Calculated properties

Formula	Symmetry	Method	Mean atomic volume [Å³ per atom]	experimental value
C14H10BrN3	Cc	r2SCAN+rVV10	11	-
Sr2Pd6As	C2/m	r2SCAN	19	-
ZrCuZn5	P4/mmm	r2SCAN	16	-
YMg5Sn6	C2/m	r2SCAN	25	-
Sc2Co12As7	P-6	r2SCAN	13	-
ordered YIn1.5Al1.5	Pmmm	r2SCAN	22	-
Tl2PbNpF8	I-4m2	r2SCAN	18	-
RhOsO4	Cmmm	r2SCAN	11	-
Y2CoSe	Cmcm	r2SCAN	23	-
BaMg2Pd3	P6/mmm	r2SCAN	21	-
CrMnCoSi	F-43m	r2SCAN	12	-
Pd8Ga2Te	C2/m	r2SCAN	16	-
Sr3CaSn16	Imm2	r2SCAN	29	-
LiBa2AlGe2	Ibam	r2SCAN	27	-
C8H6N6O5	P-1	r2SCAN+rVV10	10	-
LiSr2PtO6	P21/c	r2SCAN	12	-
Yb5Ni4Sn10	P4/mbm	r2SCAN	22	-
Ba3CaRe2N6	P-3m1	r2SCAN	21	-
RbK3(SeO4)2	P-3m1	r2SCAN	19	-
K2PdVS4	Fddd	r2SCAN+rVV10	24	-
K2Ce2InS6	C2/m	r2SCAN+rVV10	28	-
Cu5Zn4Te3O18	C2/c	r2SCAN+U	11	Cu5Zn4Te3O18 (C2): volume = 11.27 Å³/atom (diffraction)
CsSrScF6	Imma	r2SCAN	19	-
CaCuGaGe2	I-4m2	r2SCAN	19	-